compound	space group	case	functional	remark	result	lab value
ZrTa<sub>4</sub>Mo	Amm2	+3% (010) biaxial strain	WC	-	DOS near E<sub>F</sub> (about ±0.2 eV) 1.236 states/eV per atom	-
CrSb3Se6S2	C2/m	-	r2SCAN+rVV10	-	DOS near E<sub>F</sub> (about ±0.4 eV) 0.285 states/eV per atom; degree of spin polarisation around E<sub>F</sub> -2.89 %; max. atomic spin moment m<sub>s</sub> 2.851 μ_B	-
YS	Fm-3m	keeping the LaS lattice	PET-OMat-S (machine-learned potential)	-	bulk modulus B<sub>0</sub> 40 GPa	unstrained YS (Fm-3m): bulk modulus 96.95 GPa (single crystal, from ultrasonic single-crystal elastic constants)
Sr<sub>2</sub>Mn<sub>4</sub>Si<sub>3</sub>Ge	Amm2	-	GGA-PBEsol	-	DOS near E<sub>F</sub> (about ±0.2 eV) 0.579 states/eV per atom; degree of spin polarisation around E<sub>F</sub> -29.91 %; max. atomic spin moment m<sub>s</sub> 2.007 μ_B	-
Y3Ru2Al	P4/mmm	-	PET-OMat-S (machine-learned potential)	-	formation energy -0.4 eV per atom	-
Mg2In4AlZnSn4	I222	-1.5% biaxial strain in the (010) plane	r²SCAN	doubtful	E<sub>strained</sub> − E<sub>unstrained</sub> 3.602 meV per atom	-
Au2CeSi2	I4/mmm	-	r²SCAN	-	magnetic moment 0.2 μB/atom	-
Ti<sub>2</sub>TaSn	P4<sub>2</sub>/mmc	-	r2SCAN+rVV10	-	average volume per atom 18 Å3/atom	-
C<sub>16</sub>H<sub>16</sub>N<sub>2</sub>S<sub>4</sub>	P-1	-	HISS	doubtful	CBM effective mass 3.57 m₀	-
CaMgO2	Pmmn	-	MS0	-	calculated E<sub>g</sub> (direct) 5.075 eV	-
Ni<sub>3</sub>Sn<sub>4</sub>	P-3m1	keeping the Ge<sub>3</sub>Sn<sub>4</sub> lattice	r²SCAN	doubtful: the average over energy may be far from the value at the Fermi level itself, and can even change the other way	DOS near E<sub>F</sub> (about ±0.2 eV) 0.576 states/eV per atom	-
Ni<sub>3</sub>AuInBi	P-6m2	-	OFR2	-	DOS near E<sub>F</sub> (about ±0.2 eV) 0.573 states/eV per atom	-
MoSnTe<sub>4</sub>	Cmc2<sub>1</sub>	keeping the ZrSnTe<sub>4</sub> lattice	mBEEF	-	DOS near E<sub>F</sub> (about ±0.4 eV) 0.387 states/eV per atom; degree of spin polarisation around E<sub>F</sub> 4.24 %; max. atomic spin moment m<sub>s</sub> 1.238 μ_B	-
AgTlMnTe2	F222	-	GGA-PBEsol	-	magnetic moment 0.0 μB/atom	-
1T-HfSe<sub>2</sub>	-	uniaxial ε_[1-100] = +4.5%, ε<sub>⊥</sub> = 0	rev-vdW-DF2	-	hole effective mass (harmonic mean over directions) 0.322 m₀; σ (uniaxial, tension positive) 4.797 GPa	-
MnFePtNi	Pmmm	-	PET-OMat-S (machine-learned potential)	-	average volume per atom 12 Å3/atom	-
NaLi<sub>2</sub>Ba<sub>3</sub>SbBi<sub>2</sub>	Imm2	-	SevenNet-l3i5 (machine-learned potential)	-	average volume per atom 35 Å3/atom	-
Fe6Ga2N	P4/mmm	+0.8% biaxial strain in the (001) plane	r²SCAN	doubtful	E<sub>strained</sub> − E<sub>unstrained</sub> 1.310 meV per atom; average in-plane stress (tensile positive) 1.865 GPa	-
CaRuO<sub>4</sub>	I4<sub>1</sub>/amd	-	r2SCANh	-	magnetic moment 0.0 μB/atom	-
Co<sub>2</sub>Pt	P-3m1	-	r²SCAN	-	DOS near E<sub>F</sub> (about ±0.2 eV) 0.698 states/eV per atom; Fermi velocity averaged over the Fermi surface 4.538 10⁵ m/s; degree of spin polarisation around E<sub>F</sub> -59.22 %; max. atomic spin moment m<sub>s</sub> 2.064 μ_B	-
GdGa<sub>2</sub>Sb	P4/mmm	-	HSE	-	calculated band gap 0.0 eV	-
Ca<sub>3</sub>Zn<sub>2</sub>As<sub>4</sub>	C2/m	-	DFT-LDA	-	DOS near E<sub>F</sub> (about ±0.2 eV) 0.151 states/eV per atom	-
Ca<sub>3</sub>ZnO<sub>4</sub>	Amm2	-	DFT-LDA	-	CBM effective mass 0.40 m₀	-
Ce<sub>2</sub>Ir<sub>3</sub>PdSi<sub>4</sub>	P-4m2	at 2.5 GPa	HSE12	-	calculated band gap 0.0 eV	-
KSrHfNbO<sub>6</sub>	F-43m	-	WC	-	calculated E<sub>g</sub> (direct) 2.353 eV	-
Ta<sub>4</sub>VW	C2/m	+1.5% shear, axes [010] and [001]	vdW-DF2	-	DOS near E<sub>F</sub> (about ±0.2 eV) 1.253 states/eV per atom	-
Sc<sub>3</sub>Nb<sub>3</sub>Rh<sub>4</sub>In<sub>6</sub>	Amm2	-	DFT-LDA	-	DOS near E<sub>F</sub> (about ±0.4 eV) 0.621 states/eV per atom	-
ScCu<sub>4</sub>Sb<sub>2</sub>	P4<sub>2</sub>/mnm	-	r²SCAN	-	average volume per atom 17 Å3/atom	-
Sc<sub>4</sub>IrCu<sub>3</sub>	P4/mmm	-	GGA-PBEsol	-	DOS near E<sub>F</sub> (about ±0.2 eV) 0.728 states/eV per atom; shear modulus (VRH average) 43.16 GPa; Young's modulus (Voigt–Reuss–Hill average) 114.8 GPa; elastic stiffness coefficient c<sub>11</sub> 148.7 GPa; elastic stiffness coefficient c<sub>12</sub> 97.87 GPa; elastic stiffness coefficient c<sub>13</sub> 91.88 GPa	-
LiScPdGe	P4/nmm	-	mBEEF	-	calculated band gap 0.0 eV	-
HfGeSi<sub>2</sub>O<sub>8</sub>	P3	-1.6% (0001) biaxial strain	r²SCAN	-	a 5.195 Å; unit-cell edge length c 9.292 Å; D<sub>calc</sub> 3.328 g/cc; mean NN distance 1.650 Å; minimum distance from Hf to its nearest neighbors 1.924 Å; longest Hf–X distance (X = first-shell neighbor) 1.938 Å	-
Cd2HgS2Te	Imm2	-	r²SCAN	-	CBM effective mass 0.08 m₀	-